Simulation summary

rhombohedral Cs3 F6 Rh1 (R$\bar{3}$); GAM (remark: doubtful); mean electron effective mass: 3.02 electron masses
rhombohedral Fe (R$\bar{3}$m); DFT-HSE06; computed band gap: 0.00 eV [measured: Fe (Im-3m): band gap 0 eV (a metal, no gap)]
tetragonal Au2 Co1 Sn1 (P4/mmm); HSEsol (remark: doubtful: the run may have ended in a false, metastable or unconverged electronic or spin state); net magnetic moment: 0.57 μB per atom
orthorhombic CH$_{3}$Cl$_{3}$Sn (Pnma), at 3 GPa; BEEF-vdW; computed smallest direct gap: 3.829 eV
monoclinic Nb1 S6 Ti1 V1 (Cm), -0.75% uniaxial strain along [010]; rev-vdW-DF2; volume: 18.3 Å³ per atom
tetragonal Co5 Cr1 Cu2 (I4/mmm); MACE-MPA-0 (machine-learned potential); elastic constant C44: 133.2 GPa; Poisson's ratio (Hill average): 0.279
hexagonal C2 Sn1 Ta4 Zn1 (P$\bar{6}$m2); vdW-DF (remark: doubtful: it includes the strain energy of another functional's geometry); formation energy: -0.34 eV per atom
orthorhombic Fe6 Ni1 Pt5 (Immm); DFT-PBEsol; lattice constant a: 3.744 Å; lattice constant b: 7.418 Å; lattice constant c: 11.24 Å; density: 14.56 g/cm³; mean distance to the nearest neighbour: 2.593 Å; shortest distance from Pt to its first shell of neighbours: 2.562 Å
tetragonal Al1 Pd4 Zn3 (I4/mmm); r²SCAN+SOC; formation energy: -0.67 eV per atom
rhombohedral Co1 Ni3 Si4 (R3), +2% biaxial strain in the (11-20) plane; DFT-r2SCAN; volume: 11.1 Å³ per atom
PuPt2Si2 (P4/nmm), +1.5% biaxial strain in the (001) plane, other dimensions held; vdW-DF2 (remark: not the ground state); net magnetic moment: 1.06 μB per atom
trigonal As2 B1 Ga2 N1 (P3m1); PET-OMat-S (machine-learned potential) (remark: without LO-TO splitting); highest zone-center phonon frequency: 834 cm⁻¹
tetragonal Ba1 Cd1 Ga2 Pt1 (I$\bar{4}$m2), -1.5% uniaxial strain along [110]; DFT-r2SCAN; mean transverse strain: 0.639 %
orthorhombic Ba3 O9 Ti2 Zr1 (Amm2), +0.5% biaxial strain in the (001) plane; DFT-PBEsol; lattice constant a: 4.083 Å; lattice constant b: 5.736 Å; lattice constant c: 17.06 Å; density: 6.175 g/cm³; mean distance to the nearest neighbour: 2.146 Å; shortest distance from Ti to its first shell of neighbours: 1.935 Å
MoB3 (R-3m); HSEsol; computed band gap: 0.00 eV
rhombohedral In2 Lu1 Mg1 Pd4 (R$\bar{3}$m), +0.75% uniaxial strain along [0001]; v2-sregTM; density of states within about 0.2 eV of the Fermi level: 0.373 states/eV per atom